Simulation summary

Compound	Symmetry	Method	Formation enthalpy [eV atom⁻¹]	experiment
rhombohedral KBa7MgAl12SbO24	R3m	r²SCAN	-3.07	-
hexagonal Hf2Ni3Pd3	P63/mmc	r²SCAN	-0.62	-
cubic Sr2Pd6Si	Fm-3m	r²SCAN	-0.70	-
CaSc7In8Te16	C2/m	r²SCAN	-1.01	-
rhombohedral LuRhO3	R3c	r²SCAN	-2.34	LuRhO3 (Pnma): formation enthalpy -1180 kJ/mol (at 298 K, by a solid-electrolyte electrochemical cell)
rhombohedral ScInSe3	R3m	r2SCAN+rVV10	-1.27	-
ZnFe7Si4O16	Cm	r2SCAN+U	-2.21	-
hexagonal Pr4Th6H6Se15	P-6	r²SCAN	-1.81	-
FrLuO2	R-3m	r2SCAN+rVV10	-2.84	-
trigonal Ta3CdP2S2	P-3m1	r²SCAN	-0.97	-
MnAlN2	P3m1	r²SCAN	-0.94	-
orthorhombic Ti5IrO12	F222	r2SCAN+U	-2.83	-
LaYTeO6	P212121	r²SCAN	-2.77	-
orthorhombic SrCa3Y2Hf8Cu3Te6	Cmmm	r²SCAN	-0.96	-
BaPd2Sn	Pnma	r²SCAN	-0.70	-
triclinic Sr3Cu2Mo4O16	P-1	r2SCAN+U	-2.27	-
trigonal MgAs2O6	P-31m	PBEsol	-1.70	-
monoclinic Co3Ir	P2/m	r²SCAN	0.05	-
monoclinic Zn24Be7PtTe32	C2	HSEsol	-0.52	-
orthorhombic Zr15WN16	Cmmm	r²SCAN	-1.81	-
orthorhombic CsSr6Nb16O32	Pmm2	r²SCAN	-2.82	-
cubic HfCu4Ag	F-43m	r²SCAN	-0.15	-
orthorhombic Zr2GeSeS4	Pnma	r²SCAN	-1.39	-
tetragonal HfZrOsIn2	I4mm	r²SCAN	-0.32	-
tetragonal Be3P2	P-4m2	r²SCAN	-0.32	-
monoclinic Ca3YSc8O16	Pm	r²SCAN	-3.68	-
monoclinic Ca10Ti9H4O26	Pm	r2SCANh	-3.10	-
orthorhombic CaSmSi2	Pmmn	r²SCAN	-0.74	-
cubic Be4GeAs4	P-43m	r²SCAN	-0.06	-
tetragonal Ta2OsAu	P4/nmm	r²SCAN	-0.23	-
rhombohedral FeTiN2	R-3m	r²SCAN	-1.00	-
SrLaPt6P2	P4mm	r²SCAN	-1.00	-